We ran r2SCAN on Rh2 Y1 Zn3 (space group P6/mmm, #191) and found that its lattice constant a is 5.246 Å, its lattice constant c is 4.153 Å, its density is 8.236 g/cm³ and its mean distance to the nearest neighbour is 2.646 Å.

We ran PBEsol on Co2 Fe4 Ni1 Pd1 (space group P4mm, #99) (+1% [110] uniaxial strain) and found that its lattice constant a is 2.686 Å, its lattice constant c is 12.81 Å, its density is 9.096 g/cm³, its mean distance to the nearest neighbour is 2.448 Å, its shortest distance from Co to its first shell of neighbours is 2.381 Å and its longest distance from Co to its first shell of neighbours is 2.909 Å.

We ran HSE06 on Ge5 Ni2 Pt3 Ti5 (space group C2, #5) and found that its lattice constant a is 12.97 Å, its lattice constant b is 5.800 Å, its lattice constant c is 9.167 Å, its density is 8.851 g/cm³, its mean distance to the nearest neighbour is 2.473 Å and its β of the conventional cell is 134.8 °.

When C12H4I4O2S4 (space group P-1, #2) (at 2 gigapascals) is calculated with r²SCAN+rVV10, the lattice constant a is 6.645 Å, the lattice constant b is 7.125 Å, the lattice constant c is 9.508 Å, the density is 3.461 g/cm³, the mean distance to the nearest neighbour is 1.425 Å and the shortest distance from H to its first shell of neighbours is 1.079 Å. Experimentally, C12H4I4O2S4 (P-1) has a = 7.1, b = 7.729, c = 9.751 Å (single crystal, 300 K, synchrotron single-crystal X-ray diffraction, on the paper's own axes).

When Nb1 Pd2 (space group Immm, #71) (+1.2% biaxial strain parallel to (001)) is calculated with r2SCAN, the lattice constant a is 2.865 Å, the lattice constant b is 3.971 Å, the lattice constant c is 8.335 Å, the density is 10.71 g/cm³, the mean distance to the nearest neighbour is 2.777 Å and the shortest distance from Nb to its first shell of neighbours is 2.777 Å.

When Cu4 Fr3 Rb1 (space group Pmmm, #47) (-0.5% biaxial strain parallel to (001)) is calculated with r2SCAN, the lattice constant a is 4.289 Å, the lattice constant b is 6.071 Å, the lattice constant c is 12.21 Å, the density is 5.270 g/cm³, the mean distance to the nearest neighbour is 3.673 Å and the shortest distance from Cu to its first shell of neighbours is 3.614 Å.

We ran HSE06+D3 on antimony telluride (space group P-3m1, #164) (+3% [1-100] uniaxial strain) and found that its lattice constant a is 4.331 Å, its lattice constant c is 10.48 Å, its density is 6.221 g/cm³, its mean distance to the nearest neighbour is 3.013 Å, its shortest distance from Te to its first shell of neighbours is 2.978 Å and its longest distance from Te to its first shell of neighbours is 3.156 Å. In the lab, unstrained Sb2Te3 (rhombohedral, R-3m) shows a density of 6.5 g/cm³.

We ran PBEsol on Fe1 Pt2 Zn1 (space group Pmmm, #47) (↑↑ spin arrangement) and found that its lattice constant a is 2.761 Å, its lattice constant b is 3.587 Å, its lattice constant c is 5.558 Å, its density is 15.43 g/cm³ and its mean distance to the nearest neighbour is 2.650 Å.

When shandite Co3Sn2S2 is calculated with PBEsol, the lattice constant a is 5.296 Å, the lattice constant c is 12.97 Å, the density is 7.564 g/cm³ and the mean distance to the nearest neighbour is 2.287 Å. Experiment gives it a = 5.369, c = 13.175 Å (rhombohedral, 298 K) and a density of 7.29 g/cm³ (rhombohedral, 123 K, calculated from X-ray cell).

When bcc tin is calculated with r2SCAN, the lattice constant a is 3.774 Å, the density is 7.337 g/cm³, the mean distance to the nearest neighbour is 3.268 Å, the shortest distance from Sn to its first shell of neighbours is 3.268 Å and the longest distance from Sn to its first shell of neighbours is 3.268 Å. In experiments on Sn (A5, I41/amd), the density is 7.3 g/cm³ (298 K).

When Nb1 Se2 Te2 W1 (space group P3m1, #156) (+0.5% biaxial strain parallel to (0001)) is calculated with r²SCAN+rVV10, the lattice constant a is 3.519 Å, the lattice constant c is 27.13 Å, the density is 7.876 g/cm³, the mean distance to the nearest neighbour is 2.654 Å, the shortest distance from Te to its first shell of neighbours is 2.721 Å and the longest distance from Te to its first shell of neighbours is 2.797 Å.

When PbMgSe2 (space group Pmc21) is calculated with HSE06, the lattice constant a is 4.300 Å, the lattice constant b is 9.121 Å, the lattice constant c is 6.453 Å, the density is 5.111 g/cm³ and the mean distance to the nearest neighbour is 2.646 Å.

When Br6 Ge1 Mn2 (space group P-31m, #162) (P-31m ordered phase, 67% dissimilar pairs) is calculated with r²SCAN+rVV10, the lattice constant a is 6.755 Å, the lattice constant c is 6.260 Å, the density is 4.443 g/cm³ and the mean distance to the nearest neighbour is 2.702 Å.

When Hg1 Pb1 S1 Te1 (space group R3m, #160) (at 0.5 gigapascals) is calculated with r2SCAN, the lattice constant a is 4.277 Å, the lattice constant c is 41.29 Å, the density is 8.644 g/cm³, the mean distance to the nearest neighbour is 2.962 Å and the mean distance from the Hg site to its 6 nearest neighbours is 2.992 Å.

When La1 S1 Se2 Yb1 (space group Cmc21, #36) (+2.25% [010] uniaxial strain) is calculated with HSE06, the lattice constant a is 3.967 Å, the lattice constant b is 13.18 Å, the lattice constant c is 9.924 Å, the density is 6.426 g/cm³, the mean distance to the nearest neighbour is 2.788 Å and the shortest distance from Se to its first shell of neighbours is 2.729 Å.

We ran r2SCAN on Ag9Li (space group Pmmm) (remark: doubtful: the k-mesh, or the interpolation on it, may be too coarse) and found that its lattice constant a is 2.923 Å, its lattice constant b is 4.000 Å and its lattice constant c is 14.59 Å.

When S1 Se2 Te1 W2 (space group P3m1, #156) is calculated with HSE06+D3, the lattice constant a is 3.286 Å, the lattice constant c is 13.26 Å, the density is 9.174 g/cm³, the mean distance to the nearest neighbour is 2.510 Å, the shortest distance from W to its first shell of neighbours is 2.417 Å and the longest distance from W to its first shell of neighbours is 2.681 Å.

When Co3 Ni8 (space group C2/m, #12) is calculated with PBEsol, the lattice constant a is 7.786 Å, the lattice constant b is 3.451 Å, the lattice constant c is 8.794 Å, the density is 9.397 g/cm³, the mean distance to the nearest neighbour is 2.433 Å and the β of the conventional cell is 104.8 °.

When B-Ta2O5 (space group C2/c) (+1.5% uniaxial strain along [100]) is calculated with HSE06, the lattice constant a is 13.01 Å, the lattice constant b is 4.853 Å, the lattice constant c is 5.519 Å, the density is 8.670 g/cm³, the mean distance to the nearest neighbour is 1.896 Å and the shortest distance from Ta to its first shell of neighbours is 1.840 Å. Measurements on Ta2O5 (C2/c) find a = 12.785, b = 4.854, c = 5.528 Å (X-ray powder diffraction, on the paper's own axes). Measurements on unstrained Ta2O5 (rhombic) find a density of 8.2 g/cm³.

We ran r2SCAN on Au1 In1 Ni4 (space group C2/m, #12) and found that its lattice constant a is 8.590 Å, its lattice constant b is 3.517 Å, its lattice constant c is 5.483 Å, its density is 11.55 g/cm³, its mean distance to the nearest neighbour is 2.553 Å and its β of the conventional cell is 108.5 °.

When Bi1 K1 Zn1 (space group P4/nmm, #129) is calculated with r2SCAN, the lattice constant a is 4.753 Å, the lattice constant c is 8.161 Å, the density is 5.645 g/cm³ and the mean distance to the nearest neighbour is 3.093 Å.

When BaPdSi (space group P213) is calculated with r2SCAN, the lattice constant a is 6.703 Å, the density is 5.995 g/cm³ and the mean distance to the nearest neighbour is 2.642 Å. Experimentally, BaPdSi (P213) has a = 6.666 Å (powder X-ray diffraction).

We ran HSE06 on CsKAu2Cl8 (space group C2) and found that its lattice constant a is 12.73 Å, its lattice constant b is 5.979 Å, its lattice constant c is 10.44 Å, its density is 3.628 g/cm³, its mean distance to the nearest neighbour is 2.494 Å and its β of the conventional cell is 101.9 °.

We ran HSE06+D3 on La2Bi2O4I3Br (space group I4mm) and found that its lattice constant a is 5.709 Å, its lattice constant c is 18.59 Å, its density is 6.692 g/cm³ and its mean distance to the nearest neighbour is 2.690 Å.

We ran HSE06+D3 on carbonyl sulfide (space group R3m, #160) (at 4.5 gigapascals) and found that its lattice constant a is 5.540 Å, its lattice constant c is 5.538 Å, its density is 2.033 g/cm³, its mean distance to the nearest neighbour is 1.287 Å, its shortest distance from O to its first shell of neighbours is 1.161 Å and its longest distance from O to its first shell of neighbours is 1.161 Å. In experiments on COS (F0_2, R3m) at ambient pressure, a = 6.21, c = 5.87 Å (below 135 K).

When P1 Se1 V1 (space group Immm, #71) is calculated with r2SCAN, the lattice constant a is 3.372 Å, the lattice constant b is 4.721 Å, the lattice constant c is 11.69 Å, the density is 5.744 g/cm³, the mean distance to the nearest neighbour is 2.464 Å and the shortest distance from V to its first shell of neighbours is 2.503 Å.

When niobium trisulfide-I (-1.6% biaxial strain parallel to (001)) is calculated with HSE06+D3, the lattice constant a is 4.869 Å, the lattice constant b is 6.581 Å, the lattice constant c is 9.360 Å, the density is 4.216 g/cm³, the mean distance to the nearest neighbour is 2.229 Å and the shortest distance from S to its first shell of neighbours is 1.989 Å. When NbS3 (P-1) is measured, a = 4.963, b = 6.73, c = 9.144 Å (single crystal, single-crystal X-ray diffraction, on the paper's own axes). When unstrained NbS3 (distorted ZrSe3 type, P-1) is measured, the density is 4.143 g/cm³.

When As1 B2 P1 (space group I-42d, #122) (+1.6% [001] uniaxial strain) is calculated with HSE06, the lattice constant a is 4.631 Å, the lattice constant c is 9.422 Å, the density is 4.192 g/cm³, the mean distance to the nearest neighbour is 1.993 Å, the shortest distance from P to its first shell of neighbours is 1.969 Å and the longest distance from P to its first shell of neighbours is 1.969 Å.

We ran r2SCAN on AlSiSb (space group P3m1) (+1.5% biaxial strain in the (11-20) plane) and found that its lattice constant a is 4.225 Å, its lattice constant c is 10.56 Å, its density is 3.640 g/cm³, its mean distance to the nearest neighbour is 2.564 Å, its shortest distance from Si to its first shell of neighbours is 2.493 Å and its longest distance from Si to its first shell of neighbours is 2.632 Å.

When CaV2O6 (space group C2/m) (-1.5% uniaxial strain along [010]) is calculated with r2SCAN, the lattice constant a is 10.15 Å, the lattice constant b is 3.587 Å, the lattice constant c is 7.201 Å, the density is 3.092 g/cm³, the mean distance to the nearest neighbour is 1.778 Å and the shortest distance from Ca to its first shell of neighbours is 2.333 Å. Measurements on CaV2O6 (C2/m) find a = 10.049, b = 3.671, c = 7.033 Å (powder XRD, on the paper's own axes).

We ran r2SCAN on Co2 Ni1 Rh1 W2 (space group C2, #5) (+1.6% biaxial strain parallel to (001)) and found that its lattice constant a is 4.555 Å, its lattice constant b is 8.050 Å, its lattice constant c is 4.437 Å, its density is 13.88 g/cm³, its mean distance to the nearest neighbour is 2.572 Å and its shortest distance from Co to its first shell of neighbours is 2.552 Å.

When Cr1 Rh3 (space group Pm-3m, #221) (↑↑ spin arrangement) is calculated with PBEsol, the lattice constant a is 3.739 Å, the density is 11.46 g/cm³ and the mean distance to the nearest neighbour is 2.644 Å.